Sn2WMoS8 (space group No. 156) / PBEsol+DMFT / calculated band gap: 0.00 eV
HfAl2Mn3 (space group P4/mmm) / DFT-HSE06 / calculated band gap: 0.00 eV
InAlBSb3 (space group No. 31) / DFT-HSE06 / calculated band gap: 0.72 eV
MnFeInGa (space group No. 47), -2% biaxial strain in the (010) plane / DFT-HSE06 / calculated band gap: 0.00 eV
PbSb2S4 (space group R-3m) / sX-LDA / calculated band gap: 0.69 eV [experiment: PbSb2S4 (zinkenite, orthorhombic): band gap 1.38 eV (77 K, photoconductivity spectra)]
yttrium niobate (space group No. 12) / DFT (LDA) / calculated band gap: 3.32 eV [experiment: YNbO4 (C2/c): optical gap 4.3 eV (luminescence excitation spectrum)]
MgCuZn2 (space group P63/mmc) / DFT (LDA) / calculated band gap: 0.00 eV
La2Al3Ga (space group Pmm2), on the lattice of La2Al3Si / DFT-r2SCAN / calculated band gap: 0.00 eV
PoGa2S4 (space group I4/m), +1.2% biaxial strain in the (001) plane / RS-DDH / calculated band gap: 2.69 eV
Mg2SiTe3Se (space group No. 8) / DFT-HSE06 / calculated band gap: 2.56 eV
TiRh5 (space group No. 65), +1% uniaxial strain along [001] / HISS / calculated band gap: 0.00 eV
PdAg3Zn4 (space group No. 123) / HISS / calculated band gap: 0.00 eV
IrCuZn4 (space group No. 123) / DFT-HSE06 / calculated band gap: 0.00 eV
MgZn3O4 (space group No. 115), on the lattice of CdZn3O4 / r2SCAN0 / calculated band gap: 3.71 eV [experiment: MgZn3O4 (alloy, P63mc): band gap 3.83 eV (film, optical absorption)]
BaSrScAsO6 (space group No. 216) / DD-PBE0 / calculated band gap: 5.51 eV
cubic strontium fluoride, started as Pnma / DFT-r2SCAN (remark: doubtful: a label or description may not fit the structure that was computed) / calculated band gap: 7.60 eV
VAg (space group No. 129) / HISS / calculated band gap: 0.00 eV
Ba2YAgO4 (space group P4/mmm) / DFT-HSE06 / calculated band gap: 3.24 eV
SrMg2Cu2 (space group I4/mmm) / MS2 / calculated band gap: 0.00 eV
Pt3Cu2 (space group No. 164) / DFT-PBEsol / calculated band gap: 0.00 eV
Sn2ZrS4Se2 (space group P3m1) / rVV10 / calculated band gap: 0.50 eV
Cs2CdCl3I (space group No. 107), on the lattice of Cs2PbCl3I / DFT-HSE06 / calculated band gap: 3.92 eV
NbPt3S8 (space group No. 164), on the lattice of NbSn3S8 / r2SCAN+rVV10 / calculated band gap: 0.00 eV
Bi2TeSe2 (space group No. 12) / DFT (LDA) / calculated band gap: 0.21 eV [experiment: Bi2TeSe2 (alloy, R-3m): band gap 0.25 eV (ARPES at 10-80 K)]